Benchmark for SrZn(SeO3)2 (P21/c)

### Volume
| source | value | notes |
|---|---|---|
| DFT-r2SCAN | 15.71 Å³/atom | calculated |
| lab | 15.53 Å³/atom | 293 K, diffraction |